Computed values

| Crystal | Symmetry | Case | lab value | Functional | Remark | Result |
|---|---|---|---|---|---|---|
| Cs2AgF6 | Cmc21, no. 36 | - | - | r2SCAN+rVV10 | - | mean atomic volume 18.8 Å³ per atom |
| MnRhO3 | R3 | transition: Curie | - | r2SCAN+U fit to orders | - | Curie-Weiss temperature from energy mapping 771 K |
| LiIrPtGa4 | P4/mmm | - | - | DFT (r2SCAN) | - | shear modulus μ 34.4 GPa; elastic modulus 95 GPa |
| Na3AgS2 | Ibam, no. 72 | gap: HSE06, wavelength: 2000, thickness: 500 | - | r2SCAN+rVV10 with independent particles and HSE06's gap, at 2000 nm | on HSE06's gap | refractive index at 2000 nm 2.00; birefringence (λ = 2000 nm) 0.056 |
| Rb2GeBr6 | P-3m1 | - | - | r2SCAN+rVV10 | - | mass per unit volume 4.22 g/cm³; energy relative to competing phases 44 meV atom⁻¹; E_coh 2.84 eV/atom |
| Na4Mn2(P2O7)F6 | P2/c, no. 13 | - | volume 12.07 Å³/atom (293 K, diffraction) | r2SCAN+U | - | mean atomic volume 12.1 Å³ per atom |
| Cs2PbSn | Pmmn, no. 59 | - | - | DFT (r2SCAN) | - | theoretical band gap 1.20 eV |
| PNH3F | P21/c | - | - | r2SCAN+D4 | - | mass per unit volume 1.71 g/cm³ |
| TiCoNi2 | P63/mmc | double counting: fixed, kelvin: 600 | - | PBEsol+DMFT at 600 K with a fixed double counting | - | magnetic-ion share of the DMFT DOS at the gap edge where that share is smaller (0 if gapless or if a wide band sets the gap) 0.0 % |
| Sc3Sn | Pm-3m, no. 221 | - | - | DFT (PBE) | - | mean atomic volume 23.1 Å³ per atom |
| CsSrCl3 | Pnma | - | - | DFT (PBE) | - | formation energy per atom -2.34 eV/atom |
| Li3CdGe | R3m, no. 160 | - | - | r2SCAN+rVV10 | - | formation energy per atom -0.30 eV/atom |